{"formula": "LuNi₃Si₂", "sg": "P6/mmm, #191", "case": "+1% biaxial strain in the (0001) plane", "xc": "DFT-PBEsol", "D(E) averaged from about 0.2 eV below to about 0.2 eV above EF [states/eV per atom]": 0.653, "energy relative to the unstrained structure [meV atom⁻¹]": 2.124, "mean in-plane stress (negative in compression) [GPa]": 2.940}
{"formula": "TaCoAl", "sg": "P6̄2m, #189", "xc": "DFT-PBEsol", "volumetric mass density [g/cm3]": 10.63, "average nearest-neighbor distance ⟨dNN⟩ [Å]": 2.478, "a [Å]": 6.671, "c [Å]": 3.244, "average of the 13 shortest interatomic distances from the Ta site [Å]": 2.813}
{"formula": "Zn5SeTe4", "sg": "Cm", "case": "+3% uniaxial strain along [001]", "xc": "CHGNet 0.3.0 (machine-learned potential)", "energy relative to the unstrained structure [meV atom⁻¹]": 2.494, "uniaxial stress σ (positive in tension) [GPa]": 0.968}
{"formula": "gallium(II) sulfide", "sg": "R3̄m, #166", "xc": "r2SCAN+D3(BJ)", "effective mass of electrons [mₑ]": 0.51}
{"formula": "Pd₃Cd₇", "sg": "Im3̄m, #229", "xc": "SevenNet-l3i5 (machine-learned potential)", "compression modulus [GPa]": 65}
{"formula": "Cs₄Rb₂SbP", "sg": "P6̄m2, #187", "case": "on the lattice of Cs4K2SbP", "xc": "PET-MAD-S 1.6 (machine-learned potential)", "isotropic shear modulus μ (Hill approximation) [GPa]": 5.62, "E_Hill [GPa]": 14.75, "c11 [GPa]": 22.81, "c12 [GPa]": 13.87, "c13 [GPa]": 6.40, "c33 [GPa]": 20.16}
{"formula": "Hf6InBi", "sg": "Pm-3", "xc": "r2SCAN+rVV10", "D(E) averaged from about 0.2 eV below to about 0.2 eV above EF [states/eV per atom]": 1.105}
{"formula": "lutetium oxide", "sg": "Cmcm, #63", "case": "-1% biaxial strain in the (010) plane", "expt.": "unstrained Lu2O3 (cubic, Ia-3): band gap 5.8 eV", "xc": "WC", "calculated minimum vertical band gap [eV]": 2.459}
{"formula": "titanium monosilicide", "sg": "Cmmm, #65", "case": "+1.5% uniaxial strain along [001]", "xc": "SG4", "remark": "without LO-TO splitting", "highest phonon wavenumber at q = 0 (without LO–TO splitting) [cm-1]": 357}
{"formula": "Rh₂Co₃", "sg": "I4/mmm, #139", "case": "at 6 GPa", "xc": "OFR2", "net magnetization [Bohr magnetons per atom]": 1.08}
{"formula": "MgS2", "sg": "Pa-3", "xc": "HSE06@PBE", "calculated minimum vertical band gap [eV]": 3.732}
{"formula": "Pd₂NiGa", "sg": "P4/mmm, #123", "xc": "r2SCAN+SOC", "net magnetization [Bohr magnetons per atom]": 0.18}
{"formula": "CsCaSbCl₆", "sg": "P312, #149", "case": "+0.5% biaxial strain in the (0001) plane", "xc": "MACE-MPA-0 (machine-learned potential)", "mean atomic volume [Å³ per atom]": 39.7}
{"formula": "HgVS2", "sg": "Pmc21", "case": "spins ferromagnetic", "xc": "v2-sregTM", "net magnetization [Bohr magnetons per atom]": 0.17}
{"formula": "Hg₂Zn₂SeTe₃", "sg": "P3m1, #156", "xc": "PET-OMat-S (machine-learned potential)", "isotropic shear modulus μ (Hill approximation) [GPa]": 16.69, "E_Hill [GPa]": 43.84, "c11 [GPa]": 62.23, "c12 [GPa]": 31.86, "c13 [GPa]": 21.73, "c33 [GPa]": 77.87}
{"formula": "scandium tantalate", "sg": "P1, #1", "xc": "TASK", "calculated energy band gap [eV]": 4.46}
{"formula": "Nb₂Mn", "sg": "I4/mmm, #139", "xc": "DFT-PBEsol", "lowest optical phonon frequency at Γ (imaginary shown as negative) [cm-1]": 173.6}
{"formula": "gallium antimonide", "case": "-2.4% biaxial strain in the (001) plane, other dimensions held", "expt.": "unstrained GaSb (ZnS type, F-43m): band gap 0.7 eV (298 K)", "xc": "DFT-HSE06", "calculated energy band gap [eV]": 0.96}
{"formula": "La₄PtZn₂Pd", "sg": "Pmm2, #25", "xc": "DFT-HSE06", "mean atomic volume [Å³ per atom]": 27.0}
{"formula": "Pd₇Cd", "sg": "Fm3̄m, #225", "xc": "HISS", "D(E) averaged from about 0.2 eV below to about 0.2 eV above EF [states/eV per atom]": 1.013}
{"formula": "TiCu₃", "sg": "Pm3̄m, #221", "xc": "EAM (force field)", "remark": "without LO-TO splitting", "highest phonon wavenumber at q = 0 (without LO–TO splitting) [cm-1]": 294}
{"formula": "Cd₃Zn₄SSe₆", "sg": "Cm, #8", "case": "+1.5% uniaxial strain along [010], other dimensions held", "xc": "DFT-PBEsol", "harmonic mean of the directional hole effective masses [mₑ]": 0.213, "energy relative to the unstrained structure [meV atom⁻¹]": 1.296, "uniaxial stress σ (positive in tension) [GPa]": 1.363}
{"formula": "Mo₂TaVSe₈", "sg": "Pmm2, #25", "xc": "HSE06+D3(BJ)", "remark": "doubtful", "formation energy from the elements [eV atom⁻¹]": -0.79}
{"formula": "La₃In₄Ge₂", "sg": "C2/m, #12", "xc": "MACE-MPA-0 (machine-learned potential)", "compression modulus [GPa]": 54}
{"formula": "YGa₁₂", "sg": "Fm3̄m, #225", "xc": "DFT-PBEsol", "mean atomic volume [Å³ per atom]": 22.6}
{"formula": "Hf2RuAl3", "sg": "P63/mmc", "xc": "PET-OMat-S (machine-learned potential)", "lowest optical phonon frequency at Γ (imaginary shown as negative) [cm-1]": 77.71}
{"formula": "SnZrSSe3", "sg": "P21/m", "xc": "PET-OMAD-S+D3(BJ) (machine-learned potential)", "formation energy from the elements [eV atom⁻¹]": -0.88}
{"formula": "cadmium disulfate", "sg": "P1̄, #2", "xc": "DFT-PBEsol", "effective mass of electrons [mₑ]": 0.61}
{"formula": "KLiSn₄Br₁₀", "sg": "I422, #97", "case": "on the lattice of KLiSn4I10", "xc": "DFT-PBEsol", "remark": "doubtful", "effective mass of electrons [mₑ]": 0.46}
{"formula": "ScZr4TiSn4", "sg": "P4/m", "xc": "DFT-r2SCAN", "mean atomic volume [Å³ per atom]": 22.5}
{"formula": "La4Ti3O12", "sg": "R-3", "case": "+1.6% biaxial strain in the (0001) plane", "expt.": "unstrained La4Ti3O12 (R-3): band gap 3.9 eV (powder, diffuse reflectance)", "xc": "GW (G0W0@HSE06)", "calculated minimum vertical band gap [eV]": 4.834}
{"formula": "zinc hexafluorogermanate", "sg": "P3̄1c, #163", "xc": "SevenNet-0 (machine-learned potential)", "compression modulus [GPa]": 38}